Computed values

With r²SCAN+D3(BJ), we obtain for anti-CdCl2-type Cs₂O (R3̄m) a frequency of the lowest Γ-point optical mode (negative values denote imaginary frequencies) of 53.08 cm-1, an average high-frequency dielectric constant of 4.073 and a static refractive index n(0) averaged over directions of 2.018.
Calculations on ReMo₃S₈ (Pmm2) with PBE+D3(BJ) yield a volume of 17.2 A^3/atom.
Calculations on Ru4HfTaSi4 (P4/mmm) (on the lattice of Ru4HfZrSi4) with PBEsol yield a DOS within ~0.2 eV of EF of 0.544 states/eV per atom.
With r²SCAN, we obtain for SnSi5C6 (P3m1) a volume of 11.2 A^3/atom.
With LDA, we obtain for Y2CoAg (P4/mmm) (remark: doubtful: it includes the strain energy of another functional's geometry) an E_f of -0.26 eV per atom.
Calculations on CrNb₄N₅ (I4/mmm) with r²SCAN (remark: not the ground state) yield a magnetic moment per atom of 0.30 μB per atom.
With rev-vdW-DF2, we obtain for AlScO₃ (R3m) (ε_[112̄0] = +2%, uniaxial) a harmonic average of the effective mass of holes over crystal directions of 0.904 m_e, a total energy per atom referenced to zero strain of 2.627 meV atom⁻¹ and a uniaxial tensile stress (negative in compression) of 4.053 GPa.
Calculations on IrRu (P6̄m2) ((101̄0) biaxial strain, ε∥ = +1%, ε⊥ = 0) with WC yield a calculated E_gap of 0.00 eV.
With PBE, we obtain for TiCaS₃ (P4mm) (remark: doubtful: the gap is so narrow that the bands may be inverted) an electron band mass of 0.34 m_e.
Calculations on ordered Ga₀.₇₅Al₀.₂₅Sb₀.₅As₀.₅ (Pmm2) (ε_biax = +2% in the (100) plane) with PBEsol yield a total energy per atom referenced to zero strain of 7.392 meV atom⁻¹ and a direction-averaged in-plane stress σip (positive for tension) of 2.262 GPa.
With r²SCAN, we obtain for Ge₃SeTe₂ (C2/m) a calculated min. direct gap of 0.246 eV.
Calculations on ordered Ge₀.₅Si₀.₅O₂ (P1) (ordered, space group C2, 75% unlike pairs) with rigid-ion Morse (force field) yield a volume of 17.6 A^3/atom.
With SevenNet-l3i5+D3(BJ) (machine-learned potential), we obtain for AlInO₃ (R3m) a polycrystalline shear modulus in the Voigt-Reuss-Hill approximation of 82.30 GPa, a Hill-averaged Young's modulus of 215.0 GPa, a second-order elastic constant C11 of 286.4 GPa, a second-order elastic constant C12 of 154.8 GPa, a second-order elastic constant C13 of 119.7 GPa and a second-order elastic constant C33 of 303.6 GPa.
Calculations on spinel CdGa2O4 (Fd-3m) with GFN1-xTB (tight binding) yield a volume of 12.3 A^3/atom.
Calculations on AlInBN₃ (Cmcm) with r²SCAN+rVV10 yield a harmonic average of the effective mass of holes over crystal directions of 0.889 m_e.
With MACE-MPA-0 (machine-learned potential), we obtain for PdTi₃Si₄ (Pm) a bulk modulus B0 of 123 GPa.
With PET-MAD-S 1.6 (machine-learned potential), we obtain for TiTaSi₂ (Cmmm) a volume of 15.2 A^3/atom.
Calculations on HfSi3O8 (C2/m) with rSCAN yield a calculated E_gap of 4.11 eV.
In experiments on In0.5Al0.5N (alloy, wurtzite, P63mc), the optical gap is 2.56 eV (film, sputtered on sapphire, degenerate n-type 10^20-10^21 cm-3, Burstein-Moss shifted). Calculations on ordered In₀.₅Al₀.₅N (R3̄m) with PBE+SOC yield a calculated E_gap of 1.95 eV.
Calculations on PbHfO2S (P4/mmm) (at 3 GPa) with LDA yield a polycrystalline shear modulus in the Voigt-Reuss-Hill approximation of 71.98 GPa, a Hill-averaged Young's modulus of 187.1 GPa, a second-order elastic constant C11 of 377.5 GPa, a second-order elastic constant C12 of 129.8 GPa and a second-order elastic constant C13 of 44.17 GPa.
With PET-OMat-S (machine-learned potential), we obtain for WNbGe₂Si₂ (Amm2) a bulk modulus B0 of 164 GPa.
With LAK, we obtain for HfZrO4 (Cmmm) a calculated min. direct gap of 4.313 eV.
With MACE-MPA-0 (machine-learned potential), we obtain for ZnHgSiSe₂S₂ (P4̄) (ε_biax = -3% in the (110) plane) a volume of 23.6 A^3/atom.
In experiments on AlB2 (P6/mmm), the highest zone-centre phonon is 980 cm⁻¹ (hexagonal AlB2-type, Raman scattering). Calculations on AlB₂ (P6/mmm) with MACE-MPA-0 (machine-learned potential) (remark: without LO-TO splitting) yield a highest Γ-point phonon frequency of 638 cm-1.
With PBEsol, we obtain for a sheet of CuTe2Br (on the lattice of CuTe2Cl) a frequency of the lowest Γ-point optical mode (negative values denote imaginary frequencies) of 41.09 cm-1.
Calculations on Ga4TeSe2S (R3m) (-1.2% biaxial strain in the (0001) plane) with PBE+D3(BJ) yield a lattice strain Δd/d0 of the (0001) planes of 0.814 %.
With PBEsol, we obtain for ZrAl₂CaO₆ (R32) a volume of 9.8 A^3/atom.
When HfSiO4 (I41/amd) is measured, the highest zone-centre phonon is 1018 cm⁻¹ (Raman spectroscopy). With LDA, we obtain for HfSiO₄ (I4₁md) (remark: without LO-TO splitting) a highest Γ-point phonon frequency of 916 cm-1.
With PBE, we obtain for Ga₃MnY₈ (P6₃mc) an E_f of -0.32 eV per atom.
Calculations on Ni₃Pd₃FeV (P4̄m2) with SevenNet-l3i5 (machine-learned potential) yield a second-order elastic constant C44 of 79.07 GPa, a polycrystalline Poisson's ratio ν (Hill average) of 0.329, an aggregate compressional wave velocity VP of 4.978 km/s, an aggregate shear-wave velocity VS of 2.511 km/s and a Debye temperature from elastic constants of 357.7 K.
With PBEsol, we obtain for ordered Hf₀.₂₅Zr₀.₇₅O₂ (Cmmm) (2 GPa) a calculated min. direct gap of 3.376 eV.
With WC, we obtain for InAg (C2/m) a DOS within ~0.2 eV of EF of 0.316 states/eV per atom and an average vF of 12.12 10⁵ m/s.